First-principles data

## chalcopyrite CuBSe2 (space group No. 122)
r2SCAN+D3(BJ)-ATM results
volume per atom: 16.7 Å3/atom

## Pd6Ge2As (space group No. 189)
PET-OMat-S (machine-learned potential) results
volume per atom: 15.5 Å3/atom

## Ni-Sn compound NiSn (space group No. 194)
DFT (PBEsol) results
volume per atom: 16.8 Å3/atom
measured: volume 18.18 Å³/atom (diffraction)

## Ba-In-Bi compound Ba3In2Bi4 (space group No. 12)
r2SCAN meta-GGA results
volume per atom: 39.2 Å3/atom

## Sr-Ca-Zn-Ga compound SrCa2Zn5Ga4 (space group No. 5)
DFT-LDA results
volume per atom: 18.2 Å3/atom

## yttrium zirconium arsenide Y2ZrAs3 (space group No. 139)
DFT (PBEsol) results
volume per atom: 22.2 Å3/atom

## Fe-Co-Ni compound Fe2CoNi (space group No. 47)
DFT (PBEsol) results
volume per atom: 10.8 Å3/atom

## Mo8C3P (space group P422)
HSE06 hybrid DFT results
volume per atom: 12.1 Å3/atom

## Ni-Bi compound NiBi4 (space group No. 125)
PET-OMat-S (machine-learned potential) results
volume per atom: 27.4 Å3/atom

## K2PdCdHgCl8 (space group No. 8)
r2SCAN meta-GGA results
volume per atom: 26.1 Å3/atom

## scandium bismuth oxide ScBiO3 (space group No. 62)
r2SCAN meta-GGA results
volume per atom: 13.1 Å3/atom
measured: ScBiO3 (C2): volume 13.73 Å³/atom (diffraction)

## Ga4Al2N3As2P (space group No. 146)
DFT (PBEsol) results
volume per atom: 15.9 Å3/atom